[PET-OMAD-S (machine-learned potential)] GaCd2AgTe4 [I-42m, No. 121], +0.5% biaxial strain parallel to (001) (remark: without LO-TO splitting): highest Γ-point phonon frequency = 195 cm⁻¹
[SG4] lithium telluride (Li2Te) [P4/nmm, No. 129]: cell volume per atom = 21 Å³/atom [experimental value: Li2Te (Fm-3m): volume 22.93 Å³/atom (diffraction)]
[HSE] Al4SrBaO8 [P-31m, No. 162]: theoretical Eg = 6.2 eV
[PET-OMat-S (machine-learned potential)] Hf2ZnN [R-3m]: cell volume per atom = 16 Å³/atom